Computed values

According to HSE06, rhombohedral InTaO₃ (R3̄) has a computed direct gap Eg^dir of 2.20 eV. At the HSE06 level, monoclinic SrWN₃ (P2₁/c) shows a computed direct gap Eg^dir of 2.01 eV and a computed fundamental gap including spin–orbit effects of 1.71 eV. At the HSE06 level, tetragonal Ag₂InGaTe₄ (I4̄) shows a computed direct gap Eg^dir of 1.12 eV and a computed fundamental gap including spin–orbit effects of 0.89 eV. In the lab, AgGa0.5In0.5Te2 (alloy, I-42d) shows a band gap of 1.16 eV (film, 295 K, optical absorption edge). According to HSE06, scheelite LuVO₄ has a computed direct gap Eg^dir of 4.17 eV and a computed fundamental gap including spin–orbit effects of 4.17 eV. Experiment gives LuVO4 (I41/amd) a band gap of 3.87 eV (luminescence excitation spectra) and a band gap of 3.79 eV (normal-incidence reflectance maximum).